{"compound": "1T-Se₂Ti", "space_group": "P-3m1, no. 164", "method": "r2SCAN+D4, Reuss's bound, as under hydrostatic pressure", "bulk modulus [GPa]": 27}
{"compound": "rock-salt CsH", "space_group": "Fm-3m, no. 225", "method": "r2SCAN+D4", "lattice constant a [Å]": 6.303, "observed": "a = 6.376 Å (rock salt, X-ray diffraction)"}
{"compound": "Heusler GaNi₂V", "method": "rev-vdW-DF2", "lattice constant a [Å]": 5.768, "observed": "a = 5.806 Å (diffraction)"}
{"compound": "cotunnite-type BaI₂", "method": "DFT (r2SCAN)", "lattice constant a [Å]": 8.976, "lattice constant b [Å]": 5.360, "lattice constant c [Å]": 10.778, "observed": "a = 8.922, b = 5.304, c = 10.695 Å (quoted from Brackett et al., on the paper's own axes)"}
{"compound": "hexagonal Au₂Nb", "space_group": "P6/mmm, no. 191", "method": "RPBE", "formation energy [eV per atom]": -0.13}
{"compound": "SrCu2O2", "space_group": "I41/amd", "method": "revTPSS", "formation energy [eV per atom]": -1.31}
{"compound": "γ'-CMo", "method": "hybrid DFT (HSE06)", "lattice constant a [Å]": 3.004, "lattice constant c [Å]": 10.470, "observed": "a = 2.932, c = 10.97 Å (γ', TiAs type, 298 K)"}
{"compound": "rock-salt SrO", "space_group": "Fm-3m", "method": "rev-vdW-DF2", "formation energy [eV per atom]": -2.95, "observed": "formation enthalpy = -590.4 kJ/mol (298 K)"}
{"compound": "C15 HfV2", "space_group": "Fd-3m", "method": "r2SCAN+rVV10", "isotropic shear modulus [GPa]": 31.5, "isotropic Young's modulus [GPa]": 87.0, "isotropic Poisson's ratio": 0.381, "observed": "Poisson's ratio = 0.37 (300 K, ultrasonic)"}
{"compound": "Tm2S3", "space_group": "Ia-3", "method": "BLYP", "volume [Å³ per atom]": 25.8, "observed": "volume = 24.35 Å³/atom (diffraction)"}
{"compound": "double perovskite Ca₃O₆W", "method": "DFT (PBEsol)", "lattice constant a [Å]": 5.499, "lattice constant b [Å]": 5.793, "lattice constant c [Å]": 9.650, "cell angle β [degrees]": 124.44, "observed": "a = 5.54, b = 5.79 Å (powder XRD, on the paper's own axes)"}
{"compound": "cubic TeYb", "space_group": "Fm-3m, no. 225", "method": "vdW-DF2", "remark": "without LO-TO splitting", "highest zone-center phonon [cm⁻¹]": 93, "observed": "zone-centre TO phonon = 98 cm⁻¹ (IR)"}
{"compound": "monoclinic KLuO₈W₂", "space_group": "C2/c, no. 15", "method": "rev-vdW-DF2", "longitudinal speed of sound [km/s]": 4.46, "transverse speed of sound [km/s]": 2.22, "Debye temperature [K]": 309, "observed": "Debye temperature = 303 K (calorimetric, T^3 term of the low-temperature heat capacity)"}
{"compound": "Pd2ZrGa", "space_group": "Fm-3m", "method": "revTPSS", "formation energy [eV per atom]": -0.76}
{"compound": "NdVO4", "space_group": "I41/amd", "method": "PBE+D3", "remark": "the highest of several in any direction", "LO phonon at Γ [cm⁻¹]": 929}
{"compound": "tetragonal F₂HK", "method": "DFT (r2SCAN)", "formation energy [eV per atom]": -2.42, "observed": "formation enthalpy = -927.8 kJ/mol, or -2.404 eV/atom (298.15 K, evaluated thermochemical table)"}
{"compound": "periclase (MgO)", "method": "r2SCAN, at 300 K with vibrations", "volume [Å³ per atom]": 9.4, "observed": "volume = 9.34 Å³/atom (296 K, diffraction)"}
{"compound": "Na2ZnGe2Se6", "space_group": "I4/mcm", "method": "DFT (r2SCAN)", "volume [Å³ per atom]": 26.6, "observed": "volume = 25.62 Å³/atom (293 K, diffraction)"}
{"compound": "Al₂FeO₄ spinel", "method": "r2SCAN0", "lattice constant a [Å]": 8.098, "observed": "a = 8.119 Å (spinel)"}
{"compound": "α-CV₂", "method": "OFR2", "longitudinal speed of sound [km/s]": 8.48, "transverse speed of sound [km/s]": 4.58, "Debye temperature [K]": 688, "observed": "VC0.5 (alloy, orthorhombic, Pbcn): Debye temperature = 490 K (calorimetric)"}
{"compound": "ordered chalcopyrite P₂SnZn", "method": "AM05", "formation energy [eV per atom]": -0.19, "observed": "formation enthalpy = -86.6 kJ/mol, or -0.224 eV/atom"}
{"compound": "rock-salt LaSe", "method": "PET-OMat (a learned potential that was trained on PBE), at its own relaxed structure and not DFT's", "formation energy [eV per atom]": -1.99, "observed": "formation enthalpy = -398.5 kJ/mol (298.15 K, derived from measured atomisation enthalpy, Knudsen effusion mass spectrometry)"}
{"compound": "cubic EuF₂", "space_group": "Fm-3m, no. 225", "method": "BLYP", "elastic constant C33 [GPa]": 108, "elastic constant C44 [GPa]": 25.7, "elastic constant C66 [GPa]": 25.7, "observed": "C44 = 29.91 GPa (single crystal)"}
{"compound": "GdFeO3-type BaS₃Zr", "system": "geometry optimized at the r²SCAN+rVV10 level", "method": "HISS", "calculated band gap [eV]": 2.24, "observed": "band gap = 1.78 eV (powder, diffuse reflectance)"}